r2SCAN+rVV10 predicts that the Ag<sub>In</sub> defect (site 1 of 2) in ε-InSe in P-6m2 (1-in-16 replacement) has a calculated largest eigenvalue gap in the neighborhood of the Fermi level of 0.355 eV and a calculated HOMO-LUMO energy gap ΔE<sub>HL</sub> of 0.104 eV. In the lab, undoped InSe (P-6m2) shows a band gap of 1.31 eV (4 K, near-band-edge photoluminescence peak).

DFT (r2SCAN) gives the (100) surface of HfTi<sub>2</sub>N<sub>2</sub> in Immm (d<sub>slab</sub> = 7.7 Å) a surface energy per unit area of 3.04 J/m2.